formula & space group & case & observed & functional & remark & highest phonon wavenumber at q = 0 (without LO–TO splitting) [cm-1] \\
\hline
orthorhombic ordered InP0.8Sb0.2 & Imm2 & - & - & DFT (r2SCAN) & without LO-TO splitting & 331 \\
orthorhombic HOF & P212121 & external pressure of 1 GPa & - & rVV10 & without LO-TO splitting & 3238 \\
orthorhombic AuHf2B2 & Cmmm & - & - & PET-OMAD-S (machine-learned potential) & without LO-TO splitting & 854 \\
rhombohedral Al4GaN3As2 & R3m & - & - & DFT (r2SCAN) & without LO-TO splitting & 793 \\
rhombohedral Al3GaBAs5 & R3m & (0001) biaxial strain, ε = -0.75% & - & DFT-PBEsol & without LO-TO splitting & 633 \\
TiS2 & P63mc & +2.4% biaxial strain in the (0001) plane, other dimensions held & - & DFT (LDA) & without LO-TO splitting & 381 \\
Ti6HfAl & P-6m2 & -0.5% biaxial strain in the (0001) plane & - & PET-OMat-S (machine-learned potential) & without LO-TO splitting & 246 \\
Ti2Pd3 & C2/m & - & - & MACE-MPA-0 (machine-learned potential) & without LO-TO splitting & 210 \\
hexagonal AgSrAs & P63/mmc & - & - & DFT-PBEsol & without LO-TO splitting & 183 \\
orthorhombic AlGaPSb & Pmm2 & - & - & DFT (r2SCAN) & without LO-TO splitting & 398 \\
rhombohedral Al5InN4As2 & R3 & +2.4% biaxial strain parallel to (0001), zero out-of-plane strain & - & DFT-PBEsol & without LO-TO splitting & 741 \\
monoclinic SnCdSiO5 & C2/c & uniaxial ε_[001] = -2.4%, ε⊥ = 0 & - & DFT (r2SCAN) & without LO-TO splitting & 970 \\
orthorhombic AlB2N3 & Imm2 & under uniaxial strain of -0.5% in the [010] direction & - & DFT (r2SCAN) & without LO-TO splitting & 959 \\
tetragonal In2TaTi3 & P4/mmm & external pressure of 10 GPa & - & PET-OMat-S (machine-learned potential) & without LO-TO splitting & 266 \\
tetragonal NiZr3 & P4/mmm & - & - & DFT-PBEsol & without LO-TO splitting & 214 \\
tetragonal GaMoY & P4/nmm & - & - & SevenNet-l3i5 (machine-learned potential) & doubtful: it relaxed to a cell whose proportions differ from the given one's by over 8%; without LO-TO splitting & 237 \\
infinite-layer barium cuprate & - & - & - & MACE-MPA-0 (machine-learned potential) & without LO-TO splitting & 400 \\
tetragonal Pt2Zr2Sr & I4/mmm & - & - & DFT-PBEsol & without LO-TO splitting & 223 \\
rhombohedral RhRbTe2 & R-3m & - & - & SevenNet-0 (machine-learned potential) & without LO-TO splitting & 129 \\
orthorhombic AlInAsSb & Pmm2 & uniaxial ε_[010] = +2.4%, ε⊥ = 0 & - & DFT-PBEsol & without LO-TO splitting & 321 \\
rhombohedral RhAuSe2 & R-3m & - & - & DFT-PBEsol & without LO-TO splitting & 289 \\
monoclinic PdCaBa & P21/m & - & - & HISS & without LO-TO splitting & 171 \\
tetragonal W3TaHf4Si4 & I-42m & (001) biaxial strain, ε = -2.25% & - & DFT (r2SCAN) & without LO-TO splitting & 392 \\
wurtzite gallium arsenide & - & sheared by +2.25% between the [0001] and [11-20] axes & GaAs (P63mc): highest zone-centre phonon 267 cm⁻¹ (nanostructure, Raman scattering at room temperature) & DFT (r2SCAN) & without LO-TO splitting & 266 \\
tetragonal Mg2SrH6 & P4/mmm & - & - & N12 & without LO-TO splitting & 1807 \\
orthorhombic AlWO4 & Cmmm & uniaxial ε_[001] = -4.5%, ε⊥ = 0 & - & DFT-PBEsol & without LO-TO splitting & 910 \\
W2AgRh & Pmm2 & - & - & DFT-PBEsol & without LO-TO splitting & 220 \\
trigonal NiLiCsF6 & P312 & at the lattice parameters of CsLiPdF6 & - & PET-OMAD-S (machine-learned potential) & without LO-TO splitting & 617 \\
tetragonal bismuth phosphate (BiPO4) & I41/a & - & BiPO4 (P21/c): highest zone-centre phonon 1076 cm⁻¹ (FTIR of powder) & PET-OMAD-S (machine-learned potential) & without LO-TO splitting & 930 \\
rhombohedral Ag6As2O6SeS & R3 & - & - & DFT (r2SCAN) & without LO-TO splitting & 1043 \\
triclinic zinc orthovanadate (Zn3V2O8) & P-1 & external pressure of 15 GPa & - & hybrid DFT (HSE06) & without LO-TO splitting & 940 \\
cubic lutetium stannate (Lu2Sn2O7) & Fd-3m & - & - & DFT (r2SCAN) & without LO-TO splitting & 764 \\